First-principles data

With PBE, we obtain for epsilon-Ti2N a formation energy of -1.3 eV/atom. In experiments on Ti2N (P42/mnm), the formation enthalpy is -397.4 kJ/mol (handbook value quoted as experimental). With LDA, we obtain for Y3In2Al2GaN8 (Cm, monoclinic) (remark: doubtful: it includes the strain energy of another functional's geometry) a formation energy of -1.1 eV/atom. Calculations on a 2D sheet of Zn6P3I2Cl with PET-OMat-S+D3(BJ) (machine-learned potential) yield a formation energy of -0.3 eV/atom. Calculations on TiGaCl6 (R3, rhombohedral) with PBEsol (remark: doubtful: it includes the strain energy of another functional's geometry) yield a formation energy of -1.4 eV/atom. With PBE+D3, we obtain for MgHg2Te3 (I-4m2, tetragonal) (remark: doubtful: it includes the strain energy of another functional's geometry) a formation energy of -0.4 eV/atom. Calculations on TiMoW2Ge8 (Pm, monoclinic) with PET-MAD-S 1.6 (machine-learned potential) yield a formation energy of -0.1 eV/atom. Calculations on IrCo2Ga3 (P4/mmm) with PBEsol yield a formation energy of -0.3 eV/atom. Calculations on ordered SrZr0.5Ti0.5O3 (P4mm, tetragonal) with PBEsol (remark: doubtful: it includes the strain energy of another functional's geometry) yield a formation energy of -3.3 eV/atom. Calculations on MnRe3Ni8In4 (Pm-3m, cubic) with SevenNet-l3i5 (machine-learned potential) yield a formation energy of 0.2 eV/atom. With MACE-MPA-0 (machine-learned potential), we obtain for CdSnS3 (R3m, rhombohedral) (remark: doubtful: it includes the strain energy of another functional's geometry) a formation energy of -0.3 eV/atom. With LDA, we obtain for MoSSe (Cm, monoclinic) (remark: doubtful: it includes the strain energy of another functional's geometry) a formation energy of -0.9 eV/atom. With r²SCAN+rVV10, we obtain for IrNiGaBi (Pmn21) (remark: doubtful: it includes the strain energy of another functional's geometry) a formation energy of -0.1 eV/atom.